* GeSeSn2Te2 (P3m1): PBE volume 30 Å³ per atom
* Cd3HgTe4 (P-43m), +1% equibiaxial strain in (001): LDA volume 33 Å³ per atom
* TiSiC2 (P63mc): MACE-MPA-0 (machine-learned potential) volume 12 Å³ per atom
* Hf2MoN4W (C2/m), +1.2% uniaxial strain parallel to [010]: r2SCAN volume 11 Å³ per atom
* GST (Cm), -1% equibiaxial strain in (001): PBEsol volume 29 Å³ per atom
* AlPt4Ti (F-43m): PBEsol volume 16 Å³ per atom
* PtS4Sn (C2/m): rVV10 volume 22 Å³ per atom
* HgAl2Te4 (I-4): PBEsol volume 32 Å³ per atom
* La4Mn3NiSi4 (Pmm2): MACE-MPA-0 (machine-learned potential) volume 21 Å³ per atom
* Bi2O3 (P-421c): r2SCAN volume 17 Å³ per atom; vs expt.: volume 16.91 Å³/atom (diffraction)
* AlGaIn2O4 (P-3m1): MACE-MPA-0 (machine-learned potential) volume 13 Å³ per atom
* lanthanum aluminate (P3m1): SevenNet-0+D3(BJ) (machine-learned potential) volume 13 Å³ per atom; vs expt.: LaAlO3 (Pm-3m): volume 11.11 Å³/atom (diffraction)
* Al3MoTi4 (Cm): PET-OMAD-S (machine-learned potential) volume 16 Å³ per atom
* CaAl2Si2-type As2BaCd2 (P-3m1): PET-OMAD-S (machine-learned potential) volume 27 Å³ per atom
* PtPbSeTe (P4/mmm): r2SCAN volume 25 Å³ per atom
* CdO6Sn2Zn (R3), +1% equibiaxial strain in (0001): SevenNet-0 (machine-learned potential) volume 13 Å³ per atom
* α-tungsten monoboride, -3% uniaxial strain parallel to [110]: r2SCAN volume 10 Å³ per atom; vs expt.: unstrained WB (I41/amd): volume 10.27 Å³/atom (diffraction)
* In5Sb4As (R3m), -1.5% uniaxial strain along [0001]: PET-OMat-S (machine-learned potential) volume 35 Å³ per atom
* C2VZr (C2/m), -1.6% uniaxial strain parallel to [100]: r2SCAN volume 11 Å³ per atom
* hexagonal GaTe (P63/mmc): PBE+D3(BJ) volume 30 Å³ per atom; vs expt.: GaTe (C2/m): volume 29.94 Å³/atom (diffraction)
* MoW3 (P2/m): r2SCAN+rVV10 volume 16 Å³ per atom
* CdEuO2 (P6322): PBE+U volume 19 Å³ per atom
* Cd5O6Zn (P-3m1): r2SCAN volume 13 Å³ per atom
* Ba2O9SrTi3 (P4/mmm): rigid-ion Morse (force field) volume 13 Å³ per atom
* cubic strontium stannate (Pm-3m), at p = 7.5 GPa: rigid-ion Morse (force field) volume 13 Å³ per atom; vs expt.: SrSnO3 (Pnma) at ambient pressure: volume 13.13 Å³/atom (diffraction)
* N5NbTi4 (R-3m): SevenNet-0 (machine-learned potential) volume 10 Å³ per atom
* Sr2Y2CP2 (P-6m2): PBEsol volume 26 Å³ per atom
* InO8PSi2 (I-4m2): PBEsol volume 10 Å³ per atom
* Li16Sb2N8O (R-3): SevenNet-l3i5 (machine-learned potential) volume 10 Å³ per atom
* BaSrHf2O6 (P4/mmm), +2% uniaxial strain along [110]: RPBE volume 15 Å³ per atom
* ferrous chloride (R-3m), +1.5% equibiaxial strain in (0001): rev-vdW-DF2 volume 21 Å³ per atom; vs expt.: unstrained FeCl2 (R-3m): volume 21.91 Å³/atom (diffraction)
* GeSn3Te4 (R3m), -2.4% uniaxial strain parallel to [11-20]: PBEsol volume 30 Å³ per atom